[HSE12s] monoclinic Mo6CoTa2 (space group C2/m): net magnetic moment μ = 0.28 Bohr magnetons per atom
[r²SCAN] orthorhombic BeSiAs2 (space group Amm2): theoretical density = 4.077 g/cm3, average nearest-neighbour interatomic distance = 2.276 Å, a = 7.564 Å, b-axis length = 7.558 Å, c lattice constant = 10.65 Å, ⟨d⟩ from the As site to its 4 NNs = 2.320 Å
[PET-MAD-S 1.6 (machine-learned potential)] Ba2LaTaO6 (space group P21/c), -1.2% biaxial strain in the (010) plane: ΔE vs. the undeformed cell = 3.009 meV per atom, mean in-plane normal stress in the tension-positive convention = -2.553 GPa
[evGW0@r2SCAN] Ba2AsH (space group P4/nmm): calculated VBM–CBM gap = 1.36 eV
[HSE] hexagonal NbZrC2 (space group P-6m2), external pressure of 5 GPa: average DOS within approximately ±0.2 eV of the Fermi level = 0.416 states/eV per atom, average band velocity magnitude at EF = 5.525 10⁵ m/s
[DFT-LDA] Na2BiSbO4 (space group C2): electron effective mass m* = 0.34 m_e
[SevenNet-l3i5 (machine-learned potential)] monoclinic PbCa2SrTe4 (space group P2/m): formation enthalpy = -1.36 eV per atom
[HSE] CrTiH5 (space group Immm) (remark: doubtful): electron spin polarization in an energy window around EF = -50.67 %
[PET-OMat-S (machine-learned potential)] Cs2Cu2ZrTe4 (space group C222), -0.75% biaxial strain in the (001) plane: ΔE vs. the undeformed cell = 0.562 meV per atom, mean in-plane normal stress in the tension-positive convention = -0.349 GPa
[rev-vdW-DF2] trigonal CrCl6 (space group P-31m): net magnetic moment μ = 0.01 Bohr magnetons per atom
[r2SCAN+D3(BJ)] orthorhombic TiSe5 (space group Cmcm), biaxial ε∥ = +2.4%, (010) plane: reflectivity R(λ = 589 nm) = 44.88 %, refractive index n (λ = 589 nm) = 2.537, refractive index n (λ = 193 nm) = 1.091, k at 193 nm = 1.390
[r²SCAN] HHgOF (space group Pmn21): V/N = 12.5 Å³/atom [expt.: HHgOF (P212121): volume = 12.59 Å³/atom (diffraction)]
[DFT-LDA] trigonal TeAsI (space group P3m1): direction-averaged hole mass mh (harmonic mean) = 0.531 m_e
[HSE] cubic AlRuCaBaO6 (space group F-43m) (remark: not the ground state): formation enthalpy = -2.33 eV per atom
[HSE12s] rhombohedral VZrHfS6 (space group R3): net magnetic moment μ = 0.15 Bohr magnetons per atom
[r²SCAN] tetragonal Al2Cu3Co (space group P4mm): average DOS within approximately ±0.2 eV of the Fermi level = 0.352 states/eV per atom